Simulation summary

Sc4Pd2AgIn (R-3m), (10-10) surface, 5.5 Å film by HSE06 (remark: doubtful: it includes the strain energy of another functional's geometry) => surface formation energy 1.3 J/m^2
Y2ScInN4 (No. 12), neutral V_{Sc} (site 1 of 2), 32-atom cell by r2SCAN => total magnetization of the cell 3 Bohr magnetons, largest local spin magnetic moment μ_spin 0.468 Bohr magnetons
kyanite (Al2SiO5) (P-1) by optB86b-vdW (remark: doubtful: it includes the strain energy of another functional's geometry) => formation energy from the elements -3.2 eV per atom [expt.: formation enthalpy = -2594 kJ/mol (298 K, NIST-JANAF thermochemical tables)]
In3AlAs2Sb2 (No. 8), Te_{Sb} (site 3 of 4), 1 in 8 by PET-MAD-S 1.6 (machine-learned potential) => substitutional energy -0.5 eV